Computed values

When undoped Mn2V2O7 (beta, monoclinic thortveitite-like, C2/m) is measured, the band gap is 1.75 eV (powder, UV-vis diffuse reflectance). We ran HSE on a neutral native Mn interstitial in Mn2V2O7 [C2/m] (33-atom cell) and found that its computed max. energy gap near EF is 0.322 eV, its computed E_gap (HOMO-LUMO) is 0.322 eV, its net magnetic moment of the simulation cell (spin only) is 37 Bohr magnetons and its maximum site-projected spin moment is 3.993 Bohr magnetons.
When a Mg-on-Sc substitution in Sc2Ti2O7 [C2/m] (25% Mg) is calculated with r²SCAN0, the computed max. energy gap near EF is 4.787 eV, the computed E_gap (HOMO-LUMO) is 0.000 eV, the net magnetic moment of the simulation cell (spin only) is 1 Bohr magnetons and the maximum site-projected spin moment is 0.197 Bohr magnetons.
We ran rev-vdW-DF2 on Sc5InN6 [P2/m] and found that its computed max. energy gap near EF is 0.509 eV and its computed E_gap (HOMO-LUMO) is 0.509 eV.
We ran HSE06@PBE on N substituting for O (site 2 of 6) in WMoO6 [P21/m] (4.17% N) and found that its computed max. energy gap near EF is 2.180 eV, its computed E_gap (HOMO-LUMO) is 2.180 eV, its net magnetic moment of the simulation cell (spin only) is 1 Bohr magnetons and its maximum site-projected spin moment is 0.233 Bohr magnetons.
When a Ga-on-Al substitution in AlInO3 [P63/mmc] (1 in 8) is calculated with GGA-PBE, the computed max. energy gap near EF is 2.267 eV and the computed E_gap (HOMO-LUMO) is 2.267 eV.
Measurements on undoped SiO2 (P42/mnm) find an optical gap of 8.75 eV (single crystal, 290 K, optical absorption threshold). We ran B3LYP on an Ag-on-Si substitution in rutile-type SiO2 (1 in 8) and found that its computed max. energy gap near EF is 4.385 eV and its computed E_gap (HOMO-LUMO) is 0.000 eV.
In experiments on Ga0.75Al0.25As (alloy, F-43m), the band gap is 1.81 eV (film, 300 K, direct, reflectivity). We ran GGA-PBEsol on a Ge-on-Al substitution in Ga3AlAs4 [Amm2] (16.7% Ge) and found that its computed max. energy gap near EF is 0.512 eV and its computed E_gap (HOMO-LUMO) is 0.000 eV.
We ran PBE+D3(BJ) on a Pb-on-Bi substitution in BiSbS2I2 [Pmc21] (1 in 4) and found that its computed max. energy gap near EF is 1.572 eV and its computed E_gap (HOMO-LUMO) is 0.000 eV.
When undoped MgCl2 (R-3m) is measured, the band gap is 7.5 eV (estimated from Cl K X-ray emission and absorption spectra). We ran rVV10 on a neutral Cl monovacancy in β-MgCl2 (under +1% of biaxial strain in the (0001) plane, 27-atom cell) and found that its computed max. energy gap near EF is 3.116 eV and its computed E_gap (HOMO-LUMO) is 0.603 eV.
Experiment gives In3AlP4 (alloy, P63mc) a band gap of 2.05 eV (nanostructure, 300 K, cathodoluminescence). We ran GGA-PBEsol on Se substituting for P in In3AlP4 [P-42m] (under -2.4% of biaxial strain in the (001) plane, 12.5% Se) and found that its computed max. energy gap near EF is 0.833 eV and its computed E_gap (HOMO-LUMO) is 0.000 eV.
When Cu substituting for Mg in MgCdSSe [P3m1] (1 in 9) is calculated with r²SCAN, the computed max. energy gap near EF is 1.742 eV and the computed E_gap (HOMO-LUMO) is 0.000 eV.
We ran HSE06@PBE on Se substituting for S (site 2 of 4) in HfSnS4 [P3m1] (1 in 16) and found that its computed max. energy gap near EF is 1.841 eV and its computed E_gap (HOMO-LUMO) is 1.841 eV.
When AlTaO4 [C2/m] is calculated with HSEsol, the computed max. energy gap near EF is 5.719 eV and the computed E_gap (HOMO-LUMO) is 5.719 eV.
We ran GGA-PBEsol on a Mg-on-Si substitution (site 2 of 7) in GeSi11 [Pmm2] (1 in 22) and found that its computed max. energy gap near EF is 0.275 eV and its computed E_gap (HOMO-LUMO) is 0.275 eV.
We ran HSE06@PBE on Cl substituting for Br in CsK3Br4 [Im-3m] (1 in 16) and found that its computed max. energy gap near EF is 4.943 eV and its computed E_gap (HOMO-LUMO) is 4.943 eV.
We ran HSE on a neutral Ti antisite on the Mg site in a sheet of MgTiO3 (30-atom cell) and found that its computed max. energy gap near EF is 2.263 eV, its computed E_gap (HOMO-LUMO) is 0.170 eV, its net magnetic moment of the simulation cell (spin only) is 2 Bohr magnetons and its maximum site-projected spin moment is 0.879 Bohr magnetons.
When a neutral Si monovacancy in GeSiN2O [P21] (30-atom cell) is calculated with HSE06@PBE, the computed max. energy gap near EF is 2.687 eV, the computed E_gap (HOMO-LUMO) is 1.409 eV, the net magnetic moment of the simulation cell (spin only) is 4 Bohr magnetons and the maximum site-projected spin moment is 0.420 Bohr magnetons.
In the lab, Na3Bi (P63/mmc) shows a band gap of 0.36 eV (film, 1 layer, 5 K, scanning tunnelling spectroscopy). We ran PBE0 on a neutral Na monovacancy (next to 4 Bi and 4 Na) in cubic Na3Bi (32-atom cell) (remark: doubtful: the run may have ended in a false, metastable or unconverged electronic or spin state) and found that its computed max. energy gap near EF is 0.770 eV, its computed E_gap (HOMO-LUMO) is 0.770 eV, its net magnetic moment of the simulation cell (spin only) is 3 Bohr magnetons and its maximum site-projected spin moment is 0.222 Bohr magnetons.
When Na3BN2 [P21/c] is calculated with MS2, the computed max. energy gap near EF is 1.765 eV and the computed E_gap (HOMO-LUMO) is 1.765 eV.
When Al3P2As [P3m1] is calculated with GGA-PBEsol, the computed max. energy gap near EF is 1.261 eV and the computed E_gap (HOMO-LUMO) is 1.261 eV.
When Ga4Te3S [P3m1] is calculated with r²SCAN+D3(BJ), the computed max. energy gap near EF is 0.660 eV and the computed E_gap (HOMO-LUMO) is 0.660 eV.
When a neutral native Ca interstitial in CaSbAsO6 [P312] (27-atom cell) is calculated with HSE06@PBE (remark: doubtful), the computed max. energy gap near EF is 2.608 eV.
When HfSiC2 [R3m] is calculated with WC, the computed max. energy gap near EF is 1.190 eV and the computed E_gap (HOMO-LUMO) is 1.190 eV.
As measured, undoped CdGa2S4 (defect chalcopyrite, I-4) has a band gap of 3.44 eV (298 K). When a Si-on-Ga substitution (site 2 of 2) in defect chalcopyrite CdGa2S4 [I-4] (25% Si) is calculated with GGA-PBE, the computed max. energy gap near EF is 1.809 eV and the computed E_gap (HOMO-LUMO) is 0.000 eV.